[r²SCAN0] NbVI6 in P-31m: maximum site-projected spin moment = 2.607 μ_B
[HSE06 hybrid DFT] SrV3O8 in C2/m: maximum site-projected spin moment = 0.828 μ_B
[r²SCAN+rVV10] SrFe2OSe2 in Pmmn (remark: not the ground state): maximum site-projected spin moment = 3.318 μ_B; vs measured: ordered moment = 3.5 μB (for Fe, 10 K, neutron powder diffraction)
[HSE12s] NpOS in P4/nmm: maximum site-projected spin moment = 2.731 μ_B
[BEEF-vdW] NiWO4 in P2/c (remark: not the ground state): maximum site-projected spin moment = 1.566 μ_B; vs measured: ordered moment = 2.25 μB (for Ni, by neutron diffraction, on a single crystal)
[PBEsol+U] BaNiF4 in Cmc21: maximum site-projected spin moment = 1.872 μ_B; vs measured: ordered moment = 1.96 μB (orthorhombic, for Ni, 4.2 K)
[HSE06 hybrid DFT] ε-HFeO2 in Pmn21: maximum site-projected spin moment = 4.275 μ_B; vs measured: HFeO2 (α (goethite), Pnma): ordered moment = 4 μB (for Fe)
[DFT-LDA] B2 ScCo: maximum site-projected spin moment = 0.000 μ_B
[MGGAC] Ba2CoSi2O7 in C2/c: maximum site-projected spin moment = 2.724 μ_B
[r²SCAN+D3(BJ)] VSe2 in Cmcm: maximum site-projected spin moment = 1.102 μ_B
[HSEsol] ZnVO3 in Pnma, (001) face, slab thickness = 7.5 Å: maximum site-projected spin moment = 1.050 μ_B
[TM] YUO4 in I41/amd: maximum site-projected spin moment = 1.079 μ_B